DFT results

Within r2SCAN, Rh2O3(II)-type In₂O₃ (-1.5% strain applied along the [010] axis) (remark: without LO-TO splitting) is found to have a highest-frequency Γ mode without LO–TO splitting of 622 cm^-1. Experiment gives In2O3 (Ia-3) a highest zone-centre phonon of 636 cm⁻¹ (at 10 K, by Raman spectroscopy, on a single crystal).
Within PBEsol, Ag₂CdHfSe₂Te₂ [Fmm2] is found to have a hole effective mass (harmonic mean over directions) of 0.572 m0.
ordered In₀.₂₅Al₀.₇₅As₀.₂₅Sb₀.₇₅ [Cm] ((001) in-plane biaxial strain of +1%) was studied in r2SCAN+D4, where its theoretical minimum direct energy gap equals 0.779 eV.
MnAlH₆ [R3̄] was studied in PBEsol, where its bulk modulus B0 equals 35 GPa.